ScIn(OCN)2(OH)4 (space group P1)
functional: HSE06
high-frequency dielectric constant ε∞: 2.46
frequency of the lowest Γ-point optical mode: 75 cm^-1
highest zone-centre vibrational frequency including the LO shift: 3826 cm^-1

La2LuYTi4O10S4 (space group Amm2, #38)
functional: r2SCAN
high-frequency dielectric constant ε∞: 6.23
frequency of the lowest Γ-point optical mode: 62 cm^-1
highest zone-centre vibrational frequency including the LO shift: 1025 cm^-1

barium orthogermanate (Ba2GeO4) (space group Pnma, #62)
functional: r2SCANh
high-frequency dielectric constant ε∞: 3.36
frequency of the lowest Γ-point optical mode: 7 cm^-1
highest zone-centre vibrational frequency including the LO shift: 817 cm^-1

SrW2O6 (space group C2/m)
functional: HSE06, on the structure from r2SCAN+U
high-frequency dielectric constant ε∞: 4.29

In2Ti2O7 (space group Fd-3m, #227)
functional: HSE06
high-frequency dielectric constant ε∞: 5.37
frequency of the lowest Γ-point optical mode: -81 cm^-1
highest zone-centre vibrational frequency including the LO shift: 827 cm^-1

LuY(BO3)2 (space group R-3, #148)
functional: r2SCAN0
high-frequency dielectric constant ε∞: 2.99
frequency of the lowest Γ-point optical mode: 115 cm^-1
highest zone-centre vibrational frequency including the LO shift: 1420 cm^-1

Na2NiTiO4 (space group C2/c, #15)
functional: HSE06, on the structure from r2SCAN+U
high-frequency dielectric constant ε∞: 3.84

ZnP2 (space group P41212)
functional: r2SCANh
high-frequency dielectric constant ε∞: 8.41
frequency of the lowest Γ-point optical mode: 60 cm^-1
highest zone-centre vibrational frequency including the LO shift: 491 cm^-1

iron(III) niobate (FeNbO4) (space group Pbcn, #60)
functional: HSE06, on the structure from r2SCAN+U
high-frequency dielectric constant ε∞: 5.51

Si(BO3)F (space group R3, #146)
functional: r2SCAN
high-frequency dielectric constant ε∞: 1.92
frequency of the lowest Γ-point optical mode: 65 cm^-1
highest zone-centre vibrational frequency including the LO shift: 1479 cm^-1

Ta2VO6 (space group P4_2/mnm, #136)
functional: HSE06, on the structure from r2SCAN
high-frequency dielectric constant ε∞: 5.83

NdTiNbO6 (space group Pna2_1, #33)
functional: r2SCANh
high-frequency dielectric constant ε∞: 5.07
frequency of the lowest Γ-point optical mode: 4 cm^-1
highest zone-centre vibrational frequency including the LO shift: 875 cm^-1

gamma-iron orthosilicate (space group Fd-3m, #227)
functional: HSE06, on the structure from r2SCAN+U
high-frequency dielectric constant ε∞: 3.86
experimental value: Fe2SiO4 (Pnma): electronic permittivity 3.35 (along a, 295 K, oscillator fit to polarized infrared reflectance)

Hf2TeO6 (space group P21/c)
functional: r2SCAN
high-frequency dielectric constant ε∞: 4.78

LiSi2As3 (space group Cmc21)
functional: r2SCANh
high-frequency dielectric constant ε∞: 9.31
frequency of the lowest Γ-point optical mode: 64 cm^-1
highest zone-centre vibrational frequency including the LO shift: 442 cm^-1

TiNbVO6 (space group C2/m, #12)
functional: HSE06, on the structure from r2SCAN
high-frequency dielectric constant ε∞: 4.86